First-principles data

Task: estimate the r²SCAN result for LaScO3 in P-6m2.
Answer: enthalpy of formation -3.49 eV atom⁻¹

Task: estimate the LDA result for CaGaN in P4/nmm.
Answer: enthalpy of formation -0.92 eV atom⁻¹

Task: estimate the SOGGA result for Mg2CuAlSe4 in I-42m.
Answer: C13 51.72 GPa, C33 79.31 GPa, C44 23.43 GPa, isotropic Poisson ratio (VRH) 0.358, longitudinal wave velocity of the polycrystalline aggregate 4.581 km/s and aggregate shear-wave velocity VS 2.151 km/s

Q: What does GGA-PBEsol give for ZnNbCu4 in F-43m (on the lattice of MgNbCu4) (remark: without LO-TO splitting)?
A: The highest phonon wavenumber at q = 0 (without LO–TO splitting) is 345 cm⁻¹.

Task: estimate the PET-OMat-S (machine-learned potential) result for Sr8RuIr3 in Pm-3m.
Answer: bulk modulus K 35 GPa

Q: What does GGA-PBEsol give for Nb6RuAlC4 in P-6m2?
A: The N(E) within ~0.4 eV of EF is 0.448 states/eV per atom, the Voigt–Reuss–Hill shear modulus is 95.80 GPa, the E_Hill is 253.0 GPa, the C11 is 418.9 GPa, the C12 is 119.0 GPa and the C13 is 159.6 GPa.

Q: What does HSE06 give for Al3InN4 in P-43m (remark: doubtful: it includes the strain energy of another functional's geometry)?
A: The enthalpy of mixing ΔH_mix from the F-43m end members AlN and InN is 58.74 meV per atom.

Task: estimate the LDA result for cinnabar-type CdTe in P3121 (-0.5% uniaxial strain along [1-100]) (remark: without LO-TO splitting).
Answer: highest phonon wavenumber at q = 0 (without LO–TO splitting) 189 cm⁻¹
Experiment gives unstrained CdTe (F-43m) a highest zone-centre phonon of 141 cm⁻¹ (Raman scattering).